WZrC₂, slab model of the (112̄0) surface, about 9 Å thick (on the ordered crystal's own axes), with Ta for the outermost W
functional: r2SCAN
electron work function: 3.65 eV

monoclinic TiHf₂S₃Se₃ (Cm), 2D sheet, 1 layer
functional: rev-vdW-DF2
E_vac − E_CBM: 5.57 eV

monoclinic AlGaNP (Pm), germanium at the nitrogen position (next to 3 Al and 1 Ga), 1 in 8
functional: PBEsol
a-axis lattice constant: 5.932 Å
cell length b: 3.522 Å
unit-cell edge length c: 6.073 Å
average bond length at the dopant site (4 nearest neighbors): 2.400 Å
volumetric strain based on volume per atom: 4.111 %

LaSi2TaO8 (I-4m2), neutral La vacancy, 48-atom cell
functional: r2SCAN
net spin magnetisation per cell: 3 Bohr magnetons
largest on-site spin moment: 0.234 Bohr magnetons

Sc2InN3 (P-3m1), (10-10) surface, 8.4 Å film
functional: PBE
specific surface energy: 2.60 J/m²

orthorhombic Al₇CuCa₂ (Cmm2), zinc at the aluminum position (site 5 of 5), 1 in 21
functional: r2SCAN
density of states within about 0.4 eV of the Fermi energy: 0.237 states/eV per atom

hexagonal HfN(101̄0) slab (P6₃/mmc), 10.8 Å film
functional: PBE
remark: doubtful: it includes the strain energy of another functional's geometry
specific surface energy: 2.08 J/m²

trigonal Al₂Zn(101̄0) slab (P3̄m1), 9.7 Å film
functional: PBE+D3
electron work function: 4.12 eV

Hf₂CSn MAX phase (P6₃/mmc), antimony at the tin position, 1 in 8
functional: r2SCAN
substitution energy E_sub: 0.14 eV

orthorhombic Al₂GaAsSb₂ (Imm2)
functional: PBE+D3(BJ)
remark: doubtful: it includes the strain energy of another functional's geometry
formation energy per atom: -0.16 eV atom⁻¹

BiInSe2Te (R3m), sheet, 3 layers
functional: r2SCAN+D4
remark: doubtful
E_vac − E_CBM: 5.08 eV

ScNbGa2, (110) film, about 8 Å thick, with Ta for the outermost Nb
functional: r2SCAN
electron work function: 3.80 eV

cubic BaZrO3 (Pm-3m)
functional: revTPSS
calculated energy gap: 3.19 eV
measured: band gap 4.97 eV (powder, 295 K, diffuse reflectance)

Ti2CN (C2/m), (010) surface, 6.0 Å film
functional: PET-OMat-S (machine-learned potential)
specific surface energy: 3.00 J/m²

orthorhombic AgCa (Cmcm)
functional: PBEsol
density of states within about 0.4 eV of the Fermi energy: 0.542 states/eV per atom

MgZnSe2 (P3m1), neutral Mg vacancy, 36-atom cell, from the pure elements
functional: MACE-MPA-0 (machine-learned potential)
formation energy E_f: 3.87 eV